Calculated properties

Tl3In2Cl2Br3 in Cm, +2.4% biaxial strain in the (001) plane, other dimensions held
functional: HSE
remark: without LO-TO splitting
maximum zone-center phonon frequency (no LO-TO splitting): 105 cm-1

In2Al3PAs4 in I-4m2, #119
functional: TASK
electron effective mass m*: 0.18 m0

rutile-type ruthenium oxide, -1.5% biaxial strain in the (001) plane
functional: r²SCAN
atomic volume: 10.2 Å³/atom
observed: unstrained RuO2 (P42/mnm): volume = 10.46 Å³/atom (diffraction)

KNa2As in Fm-3m, #225
functional: HSE12
calculated band gap: 1.49 eV

ZrZnAl2 in P4/mmm, #123
functional: optB88-vdW
E_form: -0.49 eV per atom

Sc4PAsSb2 in P2/m, #10
functional: GGA-PBEsol
density of states N(E) averaged over approximately EF ± 0.4 eV: 0.260 states/eV per atom
Hill shear modulus: 45.13 GPa
VRH Young's modulus: 114.9 GPa
ν (Hill average): 0.273
longitudinal wave velocity of the polycrystalline aggregate: 5.322 km/s
transverse elastic wave velocity in the polycrystal: 2.973 km/s

Sr2PBr in I41/amd, #141
functional: DSH
calculated band gap: 2.50 eV

In3Al2NAs4 in R3m, #160
functional: PET-OMAD-S (machine-learned potential)
elastic stiffness coefficient c44: 24.17 GPa
ν (Hill average): 0.312
empirically predicted hardness HV: 4.324 GPa
longitudinal wave velocity of the polycrystalline aggregate: 4.532 km/s
transverse elastic wave velocity in the polycrystal: 2.371 km/s
ΘD (elastic): 276.8 K

K2CaZn2Te4 in C2/m, #12
functional: r²SCAN
remark: without LO-TO splitting
maximum zone-center phonon frequency (no LO-TO splitting): 217 cm-1

TiPdZn2 in Pmmn, #59
functional: GGA-PBEsol
remark: without LO-TO splitting
maximum zone-center phonon frequency (no LO-TO splitting): 277 cm-1

NaBaScWO6 in F-43m
functional: WC
calculated direct band gap: 2.211 eV

Co8B3C in P422, #89
functional: GGA-PBEsol
E_form: -0.14 eV per atom

CsPdCl3 in C2/m, #12
functional: DD-r²SCANH
calculated band gap: 5.25 eV

CaHfIrAl in F-43m
functional: PET-MAD-S 1.6 (machine-learned potential)
remark: without LO-TO splitting
maximum zone-center phonon frequency (no LO-TO splitting): 313 cm-1

V2TaSn in Cmcm, #63
functional: MACE-MPA-0 (machine-learned potential)
minimum optical phonon frequency ω_min at the Γ point (imaginary modes negative): 78.38 cm-1

SrAuSb in P-6m2, #187, -0.8% uniaxial strain along [11-20]
functional: r²SCAN
cell length c: 13.31 angstrom
crystallographic density Dx: 7.962 g/cc
mean NN distance: 2.962 angstrom
minimum first-shell coordination distance d_min of Au: 2.710 angstrom
maximum distance from Au to its first-shell neighbors: 2.718 angstrom
mean ε_trans: 0.249 %

La3N2S in P-3m1, #164
functional: r²SCAN
intrinsic resistivity at 300 K: 37.2 micro-ohm cm

SnPbSSe in Cm, #8
functional: r²SCAN
mixing enthalpy with respect to C2/m Pb2SSe and C2/m Sn2SSe: -2.542 meV per atom

Pb6S5 in C2/m, #12, +2% biaxial strain in the (001) plane, other dimensions held
functional: r²SCAN
density of states N(E) averaged over approximately EF ± 0.4 eV: 0.148 states/eV per atom
E_strained − E_unstrained: 6.332 meV per atom
average of the two in-plane principal stresses (tension taken as positive): 1.778 GPa

ZrHfZn in I4mm
functional: GGA-PBEsol
density of states N(E) averaged over approximately EF ± 0.2 eV: 0.920 states/eV per atom
average band velocity magnitude at EF: 3.401 10⁵ m/s
Hill shear modulus: 48.15 GPa
VRH Young's modulus: 126.4 GPa
elastic stiffness coefficient c11: 165.2 GPa
elastic stiffness coefficient c12: 76.64 GPa

La2PtAu in R3m, #160
functional: PET-MAD-S 1.6 (machine-learned potential)
incompressibility: 59 GPa

Hg2AsI2 in P-1, #2, on the lattice of Hg2SbI2
functional: HSE06+D3(BJ)
calculated direct band gap: 2.528 eV

AgCu2AsS4 in Pmn21, #31
functional: r²SCAN
atomic volume: 19.5 Å³/atom

Zr3Te3SSe2 in Cm, #8
functional: DFT-LDA
E_form: -1.22 eV per atom